First-principles data

orthorhombic bismuth metasilicate (Cmc21, no. 36) | r2SCAN+rVV10 | shear modulus G: 53 GPa | elastic modulus: 133 GPa
InLu3Se6 (P21/m, no. 11) | r2SCAN+rVV10 | formation energy from the elements: -1.7 eV/atom
K2WCl6 (I4/mmm) | r2SCAN+U+rVV10 | density: 3.36 g/cm3 | energy above the lowest-energy combination of other phases: -66 meV/atom
dirubidium trisulfide (Cmc21, no. 36) | r2SCAN+rVV10 | formation energy from the elements: -1.0 eV/atom
FeMnP2O7 (Pc, no. 7) | r2SCAN+U | magnetic moment: 0.0 μB/atom
RbCuC2 (P4/mmm) | r2SCAN | density: 2.89 g/cm3 | energy above the lowest-energy combination of other phases: 271 meV/atom | crystal binding energy relative to isolated atoms: 4.73 eV/atom
Rh6U2B (Fm-3m, no. 225), treated as non-magnetic | r2SCAN | density: 13.56 g/cm3 | crystal binding energy relative to isolated atoms: 6.20 eV/atom | total DOS at the Fermi energy: 1.632 per eV per atom
SrAlGeH (P3m1) | r2SCAN | magnetic moment: 0.0 μB/atom
lanthanum(III) fluoride (P63/mmc, no. 194) | optB86b-vdW | volume per atom: 14 A^3/atom; vs measured: volume 13.70 Å³/atom (diffraction)
CoNiF6 (P21/c, no. 14), transition: Curie | r2SCAN+U fit to orders, Monte Carlo | TC (energy-mapping method): 142 K
ZrCu2K2Te4 (P42/nnm, no. 134) | HSE06 | calculated direct band gap: 2.49 eV
ZnCdSiTe4 (I-4, no. 82) | HSEsol | volume per atom: 32 A^3/atom